In the lab, Al3GaO6 (alloy, R-3c) shows a band gap of 7.88 eV (film, XPS energy-loss onset).
Q: What does DFT (PBE) give for Al3GaO6 in R-3, #148?
A: The calculated band-gap energy is 4.5 eV.

Q: What does DFT-LDA give for Li2TaSbO6 in R3, #146 (+1% biaxial strain in (0001), no Poisson relaxation)?
A: The total energy per atom referenced to zero strain is 1.634 meV/atom and the half-trace of the in-plane stress tensor (compression negative) is 3.104 GPa.

Q: What does DFT (PBE) give for SnGe2Se3 in P3m1, #156?
A: The enthalpy of formation is -0.3 eV per atom.

Task: estimate the DFT (PBEsol) result for Hg2SSe in P3m1.
Answer: calculated band-gap energy 0.0 eV

Q: What does DFT (PBEsol) give for Ge13Si in R3m (-3% biaxial strain in the (10-10) plane)?
A: The total energy per atom referenced to zero strain is 21.09 meV/atom and the half-trace of the in-plane stress tensor (compression negative) is -5.105 GPa.

Task: estimate the LAK result for MoNbAl6 in C2/m, #12 (P = 8 GPa).
Answer: calculated band-gap energy 0.0 eV

Q: What does DFT (PBEsol) give for Ga3AlP3As in Cm, #8 (uniaxial strain ∥ [010]: +3%, transverse dimensions constant)?
A: The orientationally averaged effective hole mass (harmonic average) is 0.194 m₀, the total energy per atom referenced to zero strain is 8.247 meV/atom and the uniaxial stress σ (positive in tension) is 4.337 GPa.

Task: estimate the DFT-LDA result for Nb4C2PS in P-6m2, #187.
Answer: mean density of states in a window of roughly ±0.2 eV centred on EF 0.429 states/eV per atom